DFT results

Ga$_{3}$AlN$_{3}$P (R3m), -0.5% biaxial strain parallel to (0001)
functional: HSE06
unit cell dimension a: 6.624 Å
lattice parameter c: 8.242 Å
ρ$_{calc}$: 4.918 g/cc
mean nearest-neighbour (NN) spacing: 1.993 Å
minimum distance from P to its nearest neighbors: 2.199 Å
largest P–ligand distance in the first coordination shell: 2.226 Å

C$_{5}$H$_{13}$O$_{3}$P (P2$_{1}$/c)
functional: r2SCAN+D3(BJ)
unit cell dimension a: 6.839 Å
b: 10.28 Å
lattice parameter c: 11.57 Å
ρ$_{calc}$: 1.314 g/cc
mean nearest-neighbour (NN) spacing: 1.136 Å
lattice angle β of the conventional cell: 109.0 deg
lab value: a = 6.862 Å (single crystal, 100 K, single-crystal diffraction, on the paper's own axes)

TiVInC (P6$_{3}$mc)
functional: r2SCAN
unit cell dimension a: 3.073 Å
lattice parameter c: 13.80 Å
ρ$_{calc}$: 6.639 g/cc
mean nearest-neighbour (NN) spacing: 2.278 Å

alpha-AgSbS2 (C2/c), +1.2% biaxial strain in the (100) plane
functional: r2SCAN
unit cell dimension a: 12.64 Å
b: 4.670 Å
lattice parameter c: 13.43 Å
ρ$_{calc}$: 4.979 g/cc
mean nearest-neighbour (NN) spacing: 2.454 Å
minimum distance from S to its nearest neighbors: 2.391 Å
lab value: AgSbS2 (C2/c): a = 12.859, c = 13.227 Å (295 K, powder XRD, on the paper's own axes); unstrained AgSbS2 (miargyrite, C2/c): density 5.36 g/cm³